monoclinic Cr5CsS8 (No. 12) by r2SCAN -> volume 19.3 Å³/atom [experiment: volume = 18.73 Å³/atom (diffraction)]
monoclinic AlGa3Zr3 (No. 12) by r2SCAN -> magnetic moment 0.00 μB/atom
orthorhombic BaCuLaTe3 (No. 62), (101) surface plane by r2SCAN+rVV10 -> surface energy 0.53 J/m2
orthorhombic CdMg2Se2Te (No. 36) by HSE06 -> calculated least direct gap 2.82 eV, calculated band gap with spin-orbit coupling 2.63 eV
Sc8OsIn23 (P4/mmm) by r2SCAN -> bulk modulus 71 GPa
cubic Cd8SeTe7 (No. 216) by DD-RSH-CAM with spin-orbit coupling -> calculated band gap 1.50 eV
Bi2GeO5 (Cmc21) by DD-r2SCANH with spin-orbit coupling -> excess of the least direct gap over the band gap by DD-r2SCANH 0.24 eV
orthorhombic F3Y, Ca_Y by the study of a defect in HSE06 (with r2SCAN's lattice and size correction) -> defect's acceptor level by HSE06, above the valence-band top 1.03 eV, defect's deepest level by HSE06, from the nearer band edge 1.03 eV
Al2MgO4 spinel (No. 227), (100) surface plane, against: GaN by band alignment in G0W0 (on r2SCAN's bands) -> barrier for electrons from GaN by G0W0 3.53 eV, barrier for holes from GaN by G0W0 1.71 eV, limiting barrier from GaN by G0W0 1.71 eV
orthorhombic SSi (No. 36), (010) surface plane by r2SCAN+rVV10 -> semilocal electron affinity 4.77 eV, semilocal ionisation energy 5.02 eV
B2 AlNi (No. 221), (110) surface plane by RPBE (remark: on (110), O next to Al, H to Ni) -> barrier to splitting gaseous H2O in RPBE 0.43 eV, barrier to splitting adsorbed H2O in RPBE 0.58 eV, transition-state energy for splitting H2O in RPBE 0.43 eV, energy of H2O's fragments side by side in RPBE -0.44 eV
triclinic CsGa5Hg4Se12 (No. 1), (10-1) surface plane by r2SCAN+rVV10 -> surface energy 0.42 J/m2
B1 CTa by LDA -> surface energy of the lowest termination of the easiest face 1.90 J/m², work function of the lowest termination of the easiest face 3.95 eV
tetragonal HoIn7Pd2 (No. 139) by r2SCAN -> volume 22.7 Å³/atom
Ruddlesden–Popper O7Sr3Ti2 by HSE06 with spin-orbit coupling where it matters, at 300 K -> density-of-states mass of the electrons in HSE06 1.40 mₑ
monoclinic CoSc5 (No. 12) by r2SCAN -> volume 22.3 Å³/atom